Formula  Symmetry  experimental value  Functional  Result
BaPbTi2O6  R3m  -  r²SCAN  magnetic moment 0.00 μB/atom
CsCaSb  P4/nmm, No. 129  -  r²SCAN+rVV10  density 3.83 g/cm³; energy above competing phases -113 meV/atom; cohesive energy 2.96 eV/atom
LiAsH2  P-42_1m, No. 113  -  r²SCAN+rVV10  magnetic moment 0.00 μB/atom
SrAu2  P6/mmm  SrAu2 (Imma): volume = 24.15 Å³/atom (diffraction)  PBEsol  volume 24.6 Å³/atom